First-principles data

When ZnHg3SSe3 in R3m (keeping the Cd3ZnSSe3 lattice) is calculated with GGA-PBE (remark: doubtful), the Hill shear modulus is 15.08 GPa, the Hill-averaged Young's modulus is 41.32 GPa, the second-order elastic constant C11 is 79.65 GPa, the second-order elastic constant C12 is 44.29 GPa, the second-order elastic constant C13 is 36.28 GPa and the second-order elastic constant C33 is 83.33 GPa.

We ran MACE-MPA-0 (machine-learned potential) on Au2Cu2InSb in I4mm and found that its Hill shear modulus is 19.86 GPa, its Hill-averaged Young's modulus is 55.11 GPa, its second-order elastic constant C11 is 102.3 GPa, its second-order elastic constant C12 is 60.09 GPa, its second-order elastic constant C13 is 73.52 GPa and its second-order elastic constant C33 is 123.4 GPa.

We ran PET-MAD-S 1.6 (machine-learned potential) on Cd5MgS3Se3 in P3m1 and found that its Hill shear modulus is 15.89 GPa, its Hill-averaged Young's modulus is 43.39 GPa, its second-order elastic constant C11 is 76.64 GPa, its second-order elastic constant C12 is 45.83 GPa, its second-order elastic constant C13 is 38.58 GPa and its second-order elastic constant C33 is 84.82 GPa.

We ran GGA-PBE on Cu2S in Pn-3m (remark: doubtful) and found that its Hill shear modulus is 2.41 GPa, its Hill-averaged Young's modulus is 7.16 GPa, its second-order elastic constant C11 is 70.05 GPa, its second-order elastic constant C12 is 65.32 GPa, its second-order elastic constant C44 is 2.45 GPa and its Poisson's ratio (Hill) is 0.482.

Experiment gives GaSb (F-43m) a Young's modulus of 85 GPa (polycrystal, 298 K). Experiment gives GaSb (zincblende, F-43m) a shear modulus of 35.4 GPa (isotropic polycrystal average). We ran PET-OMat-S (machine-learned potential) on GaSb in I-4m2 and found that its Hill shear modulus is 25.51 GPa, its Hill-averaged Young's modulus is 65.32 GPa and its energy relative to wurtzite is 171.2 meV per atom.

As measured, GaP (F-43m) has a shear modulus of 55.3 GPa (isotropic average of measured elastic constants) and a Young's modulus of 142 GPa. We ran GGA-PBE on wurtzite GaP and found that its Hill shear modulus is 50.11 GPa, its Hill-averaged Young's modulus is 123.4 GPa, its second-order elastic constant C11 is 149.6 GPa, its second-order elastic constant C12 is 46.89 GPa and its second-order elastic constant C13 is 30.52 GPa.

When HgMg3S3Se in P3m1 (on the lattice of HgCd3S3Se) is calculated with SevenNet-0 (machine-learned potential), the Hill shear modulus is 19.45 GPa, the Hill-averaged Young's modulus is 49.10 GPa, the second-order elastic constant C11 is 61.16 GPa, the second-order elastic constant C12 is 23.61 GPa, the second-order elastic constant C13 is 17.68 GPa and the second-order elastic constant C33 is 69.89 GPa.

Measurements on Pt (Fm-3m) find a shear modulus of 63 GPa, a Young's modulus of 172 GPa (293 K), a C11 of 347 GPa (cubic, single crystal, 298 K), a C12 of 250.7 GPa (fcc, 298 K), a C44 of 76.5 GPa (fcc) and a Poisson's ratio of 0.397. When face-centered cubic Pt is calculated with EAM (force field), the Hill shear modulus is 62.16 GPa, the Hill-averaged Young's modulus is 173.7 GPa, the second-order elastic constant C11 is 341.9 GPa, the second-order elastic constant C12 is 250.1 GPa, the second-order elastic constant C44 is 76.14 GPa and the Poisson's ratio (Hill) is 0.397.

We ran MACE-MPA-0 (machine-learned potential) on NbIr2VO8 in Imm2 (remark: doubtful: it relaxed to a cell whose proportions differ from the given one's by over 8%) and found that its Hill shear modulus is 65.42 GPa, its Hill-averaged Young's modulus is 178.9 GPa, its Poisson's ratio (Hill) is 0.368, its vL (polycrystal) is 6.230 km/s, its shear sound speed (polycrystalline) is 2.851 km/s and its Debye temperature ΘD from the average sound velocity is 426.5 K.

When NbGeO4 in I-4m2 is calculated with PET-OMAD-S (machine-learned potential), the Hill shear modulus is 48.37 GPa, the Hill-averaged Young's modulus is 130.2 GPa, the second-order elastic constant C11 is 255.9 GPa, the second-order elastic constant C12 is 75.54 GPa, the second-order elastic constant C13 is 101.2 GPa and the second-order elastic constant C33 is 200.9 GPa.

We ran SevenNet-0 (machine-learned potential) on LaYAl2O6 in P4/mmm and found that its Hill shear modulus is 108.0 GPa, its Hill-averaged Young's modulus is 273.2 GPa, its second-order elastic constant C11 is 324.9 GPa, its second-order elastic constant C12 is 130.3 GPa, its second-order elastic constant C13 is 125.3 GPa and its second-order elastic constant C33 is 328.7 GPa.

When Au3Mg in Pm-3m is calculated with EAM (force field), the Hill shear modulus is 27.50 GPa, the Hill-averaged Young's modulus is 77.09 GPa, the second-order elastic constant C11 is 148.0 GPa, the second-order elastic constant C12 is 121.5 GPa, the second-order elastic constant C44 is 44.59 GPa and the Poisson's ratio (Hill) is 0.401.

When double perovskite InCs2SbBr6 is calculated with r²SCAN, the Hill shear modulus is 8.00 GPa, the Hill-averaged Young's modulus is 20.74 GPa, the second-order elastic constant C11 is 41.58 GPa, the second-order elastic constant C12 is 4.68 GPa and the second-order elastic constant C44 is 4.21 GPa.

We ran PET-OMat-S (machine-learned potential) on PbBeS2 in P4/mmm and found that its Hill shear modulus is 32.83 GPa, its Hill-averaged Young's modulus is 83.63 GPa, its second-order elastic constant C11 is 101.9 GPa, its second-order elastic constant C12 is 56.66 GPa, its second-order elastic constant C13 is 25.50 GPa and its second-order elastic constant C33 is 135.5 GPa.

When AlGa2NAs2 in I-4m2 is calculated with PET-OMAD-S (machine-learned potential), the Hill shear modulus is 42.24 GPa, the Hill-averaged Young's modulus is 109.3 GPa, the second-order elastic constant C11 is 153.7 GPa, the second-order elastic constant C12 is 43.61 GPa, the second-order elastic constant C13 is 70.59 GPa and the second-order elastic constant C33 is 120.6 GPa.

We ran MACE-MPA-0 (machine-learned potential) on InAlO3 in R32 and found that its Hill shear modulus is 86.37 GPa, its Hill-averaged Young's modulus is 224.4 GPa, its second-order elastic constant C11 is 331.6 GPa, its second-order elastic constant C12 is 156.4 GPa, its second-order elastic constant C13 is 109.3 GPa and its second-order elastic constant C33 is 277.4 GPa.

When PbCdNa2 in F-43m is calculated with PET-MAD-S 1.6 (machine-learned potential), the Hill shear modulus is 14.53 GPa, the Hill-averaged Young's modulus is 37.03 GPa, the second-order elastic constant C11 is 37.07 GPa, the second-order elastic constant C12 is 22.48 GPa, the second-order elastic constant C44 is 22.98 GPa and the Poisson's ratio (Hill) is 0.274.

When normal spinel Mg2TiO4 in Fd-3m is calculated with GGA-PBEsol, the Hill shear modulus is 82.32 GPa, the Hill-averaged Young's modulus is 210.8 GPa, the second-order elastic constant C11 is 251.9 GPa, the second-order elastic constant C12 is 114.0 GPa and the second-order elastic constant C44 is 92.69 GPa.

We ran GGA-PBEsol on Sc2YN3 in P2_1/m and found that its Hill shear modulus is 144.9 GPa, its Hill-averaged Young's modulus is 347.7 GPa, its Poisson's ratio (Hill) is 0.200, its vL (polycrystal) is 8.781 km/s, its shear sound speed (polycrystalline) is 5.380 km/s and its Debye temperature ΘD from the average sound velocity is 768.0 K.

We ran SevenNet-l3i5 (machine-learned potential) on VMo2C3 in P-6m2 and found that its Hill shear modulus is 159.6 GPa, its Hill-averaged Young's modulus is 415.3 GPa, its second-order elastic constant C11 is 537.1 GPa, its second-order elastic constant C12 is 270.2 GPa, its second-order elastic constant C13 is 184.1 GPa and its second-order elastic constant C33 is 801.8 GPa.

We ran PET-OMat-S (machine-learned potential) on ZrZn3Cs2F12 in R-3m and found that its Hill shear modulus is 18.77 GPa, its Hill-averaged Young's modulus is 48.42 GPa, its second-order elastic constant C11 is 71.27 GPa, its second-order elastic constant C12 is 32.07 GPa, its second-order elastic constant C13 is 21.91 GPa and its second-order elastic constant C33 is 56.42 GPa.

We ran LDA on Zn2C in Fm-3m and found that its Hill shear modulus is 90.73 GPa, its Hill-averaged Young's modulus is 229.7 GPa, its second-order elastic constant C11 is 333.1 GPa, its second-order elastic constant C12 is 78.45 GPa and its second-order elastic constant C44 is 72.12 GPa.

We ran MACE-MPA-0 (machine-learned potential) on Sn2GeSiO8 in Cmm2 and found that its Hill shear modulus is 115.8 GPa, its Hill-averaged Young's modulus is 291.1 GPa, its Poisson's ratio (Hill) is 0.257, its vL (polycrystal) is 7.635 km/s, its shear sound speed (polycrystalline) is 4.367 km/s and its Debye temperature ΘD from the average sound velocity is 657.2 K.

When delafossite InAgO2 is calculated with GGA-PBE, the Hill shear modulus is 30.98 GPa, the Hill-averaged Young's modulus is 84.90 GPa, the second-order elastic constant C11 is 157.2 GPa, the second-order elastic constant C12 is 64.18 GPa and the second-order elastic constant C13 is 73.93 GPa.